Q: What does GW (G0W0@r2SCAN) give for CdHg3ZnS5 [R3m] (at 2 GPa)?
A: The calculated VBM–CBM gap is 0.78 eV.

Q: What does N12 give for SiC3O8 [C2] (remark: doubtful)?
A: The hole effective mass mh* harmonically averaged over directions is 3.031 mₑ.

Task: estimate the r2SCAN+rVV10 result for Cd3MgS2Se2 [Pm].
Answer: heat of formation -0.96 eV/atom

Task: estimate the PBEsol result for Ba6SeSTe4 [C2/m].
Answer: cell volume per atom 38.8 Å³/atom

Q: What does r2SCAN give for AuAgRu4Y6 [I4/mmm]?
A: The calculated VBM–CBM gap is 0.00 eV.

Q: What does r2SCAN give for Ir4Fe [R-3m]?
A: The cell volume per atom is 13.9 Å³/atom.

Q: What does DD-RSH-CAM give for Sr2Sb2O2S3 [C2/m] (+2.4% biaxial strain in (001), no Poisson relaxation)?
A: The calculated VBM–CBM gap is 1.76 eV.
In the lab, unstrained Sr2Sb2O2S3 (P21/c) shows a band gap of 2.44 eV (powder, diffuse reflectance).

Task: estimate the vdW-DF3-opt1 result for CrB-type YGe ((001) in-plane biaxial strain of +1.6%).
Answer: lowest zone-centre optic mode frequency (negative when imaginary) 101.5 1/cm

Task: estimate the HSE03 result for CdScLaHg [F-43m].
Answer: cell volume per atom 26.4 Å³/atom

Task: estimate the PBEsol result for Zn3CdSe2Te2 [Pm] ((010) in-plane biaxial strain of -2.4%).
Answer: cell volume per atom 25.8 Å³/atom

Task: estimate the PBEsol result for hcp gold [P6_3/mmc] (uniaxial strain ε = +0.5% along [11-20]) (remark: without LO-TO splitting).
Answer: highest Γ-point phonon frequency 145 1/cm

Q: What does PBEsol give for Pt2RbSe3 [R-3m] (remark: doubtful)?
A: The average ε∞ is 9.796 and the direction-averaged n(0) is 3.130.